DFT results

At the PBEsol level, BaPt2Bi2 (I4/mmm) shows a mean atomic volume of 26.9 Å³/atom. At the r2SCAN+rVV10 level, SbSe₂Tl (P2₁/m) shows a mean atomic volume of 28.1 Å³/atom. Measurements on SbSe2Tl (Cmmm) find a volume of 28.21 Å³/atom (diffraction). At the r2SCAN level, C₂ILa₂ (C2/c) shows a mean atomic volume of 24.1 Å³/atom. At the r2SCAN level, Al₂BLaRu₂ (P4/mmm) shows a mean atomic volume of 16.8 Å³/atom. Experiment gives it a volume of 16.73 Å³/atom (295 K, diffraction). At the r2SCAN level, zinc cadmium thiocyanate (I4̄) shows a mean atomic volume of 20.1 Å³/atom. According to PBEsol, Ag₂Li₄Te₃ (P3̄m1) has a mean atomic volume of 22.6 Å³/atom. At the r2SCAN+rVV10 level, chalcopyrite GaInP₂ (I4̄2d) shows a mean atomic volume of 22.6 Å³/atom. According to r2SCAN+U, Cu₂GaNiO₆ (R3) has a mean atomic volume of 9.4 Å³/atom. At the r2SCAN level, Mg2Ga (Pnma) shows a mean atomic volume of 19.8 Å³/atom. When Mg2Ga (P-62c) is measured, the volume is 20.15 Å³/atom (diffraction). At the r2SCAN+rVV10 level, SnC₂SbH₇ (R3m) shows a mean atomic volume of 14.4 Å³/atom. At the r2SCAN level, cesium heptafluorotungstate(VI) (R3) shows a mean atomic volume of 16.8 Å³/atom. According to PBEsol, CdHfRh₂ (Fm3̄m) has a mean atomic volume of 16.1 Å³/atom. According to r2SCAN+rVV10, Ag₂I₆Pd (C2/m) has a mean atomic volume of 33.5 Å³/atom. At the r2SCAN+rVV10 level, Rb2LiCl3 (P4/nmm) shows a mean atomic volume of 27.4 Å³/atom. According to r2SCAN, Ac₃C₂Na₁₃P₂ (P4/mmm) has a mean atomic volume of 34.4 Å³/atom. At the r2SCAN level, CsBa2Al2H11 (I4/mmm) shows a mean atomic volume of 15.1 Å³/atom. According to r2SCAN, BaBi₂K₄ (R3m) has a mean atomic volume of 43.7 Å³/atom. According to r2SCAN, Ni₃Zn₂ (I4/mmm) has a mean atomic volume of 11.3 Å³/atom. At the rev-vdW-DF2 level, I₆PbTh (P312) shows a mean atomic volume of 45.2 Å³/atom. According to optB86b-vdW, AuBiTe₃ (R3m) has a mean atomic volume of 29.2 Å³/atom. According to r2SCAN+rVV10, Al₇H₄Li₅ (R3̄m) has a mean atomic volume of 12.0 Å³/atom. At the HSE06 level, InS (Pnnm) shows a mean atomic volume of 25.5 Å³/atom. In the lab, it shows a volume of 23.29 Å³/atom (diffraction). According to r2SCAN, F₄O₂PbU (P3̄m1) has a mean atomic volume of 17.5 Å³/atom. At the r2SCAN+rVV10 level, PtRhTe₂ (R3m) shows a mean atomic volume of 22.5 Å³/atom.